Computed values

## ordered FeCo2In0.5Al0.5 (space group R-3m)
PBE results
volume: 12 Å³ per atom

## Heusler Co2FeSi
PET-OMat-S (machine-learned potential) results
volume: 11 Å³ per atom

## CuGaW2O8 (space group P2)
PBEsol results
computed smallest direct gap: 0.608 eV

## TiVO4 (space group I-4m2), -2.4% (110) biaxial strain
PET-OMat-S (machine-learned potential) results
volume: 11 Å³ per atom

## TaWMo2P4 (space group Cm)
PBE results
density of states within about 0.2 eV of the Fermi level: 0.510 states/eV per atom

## Si2GeO6 (space group C222), -1% (010) biaxial strain
r2SCAN results
volume: 14 Å³ per atom

## baddeleyite (ZrO2)
PBE results
volume: 12 Å³ per atom
expt.: volume = 11.70 Å³/atom (diffraction)

## TaVCN (space group P4/mmm)
PBEsol results
volume: 10 Å³ per atom

## Cu2HfWO6 (space group R-3)
PET-MAD-S 1.6 (machine-learned potential) results
remark: without LO-TO splitting
highest zone-center phonon frequency: 807 cm⁻¹

## ScZrPd4 (space group F-43m)
PBE results
density of states within about 0.2 eV of the Fermi level: 0.873 states/eV per atom

## Mo4MnFeB4 (space group P4/m)
PBEsol results
lattice constant a: 5.723 Å
lattice constant c: 3.140 Å
density: 8.684 g/cm³
mean distance to the nearest neighbour: 2.121 Å

## In4N2PSb (space group Cm)
PBEsol results
volume: 22 Å³ per atom